Calculated properties

According to OFR2, Cd replacing Mg (Cd_Mg) in MgAu₅Ag₂ in C2/m, no. 12 (1 out of 4) (remark: doubtful: it includes the strain energy of another functional's geometry) has a substitution energy of 1.04 eV.
At the vdW-DF-cx level, a neutral Nb monovacancy (V_Nb) in Nb₂FePtSn₂ in I4̄2d, no. 122 (24-atom supercell) (remark: doubtful: the moment doesn't fit the electron count, so bands are partly filled on this k-mesh) shows a total magnetization of the cell of 4.569 Bohr magnetons and a highest spin magnetic moment among all atomic sites of 1.539 Bohr magnetons.
According to PBEsol+DMFT, a neutral O monovacancy (V_O) (site 1 of 2) in La₂IrRhP₂O₂ in P4̄m2, no. 115 (32-atom supercell) has a maximum dynamically screened moment of a d shell in the paramagnetic state of 0.142 Bohr magnetons and a largest instantaneous d-electron local moment of 1.209 Bohr magnetons.
According to PBEsol, N replacing B (N_B) (next to 4 Ru) in Ca₂Ru₃CoB₄ in P4̄m2, no. 115 (1 out of 16) has a substitution energy of 0.12 eV.
At the r2SCAN level, a neutral native Si interstitial (Siᵢ) in La₂Ru₅Si₄ in Fmmm, no. 69 (33-atom supercell) (remark: doubtful: the average over energy may be far from the value at the Fermi level itself, and can even change the other way) shows a density of states within about 0.4 eV of the Fermi energy of 0.319 states/eV per atom.
According to MACE-MPA-0 (machine-learned potential), the (001) Mg₄CuIn surface in C2/c, no. 15 (film thickness 9.9 Å) has a specific surface energy of 0.76 J m⁻².
At the revTPSS level, the (110) MgGeN₂ surface in I4̄2d, no. 122 (film thickness 8.3 Å) (remark: doubtful: it includes the strain energy of another functional's geometry) shows a specific surface energy of 1.83 J m⁻².
According to HSE06+D3(BJ), HfTaNb2S8 in C2/m has a density of states within about 0.4 eV of the Fermi energy of 0.276 states/eV per atom.
At the PBEsol level, a neutral native Te interstitial (Teᵢ) in Zn₄STe₃ in Amm2, no. 38 (32-atom supercell, referenced to the pure elements) shows a formation energy of 1.81 eV.
According to HSE06, a thin (001)-oriented layer of La₂Ni₃Si₂ (thickness t ≈ 12 Å (ordered-cell indices), Cu substitution at the outermost Ni sites) has a calculated VBM–CBM gap of 0.00 eV.
At the OFR2 level, WHfTiS₆ in P312, no. 149 shows a density of states within about 0.4 eV of the Fermi energy of 0.407 states/eV per atom, an electron spin polarization in an energy window around EF of 15.51 % and a highest spin magnetic moment among all atomic sites of 1.095 Bohr magnetons.
According to MACE-MPA-0 (machine-learned potential), a neutral H interstitial in MgNbPt2 in P4/mmm (32-atom cell, from the pure elements) has a formation energy of 0.14 eV.
At the LDA level, the (100) LaRhGa surface in P4/nmm, no. 129 (film thickness 10.7 Å) shows a work function Φ of 3.45 eV.
At the PET-OMat-S (machine-learned potential) level, scheelite LuVO₄ shows a mean atomic volume of 11.6 A^3/atom. Experimentally, LuVO4 (I41/amd) has a volume of 12.80 Å³/atom (298 K, diffraction).
At the BEEF-vdW level, Ti₃C₂O in C2/m, no. 12 shows a density of states within about 0.4 eV of the Fermi energy of 0.356 states/eV per atom.
According to PBEsol+D3(BJ), the (100) Li₂SrSnSe₄ surface in I4̄2m, no. 121 (film thickness 10.5 Å) has an E_vac − E_VBM of 6.07 eV.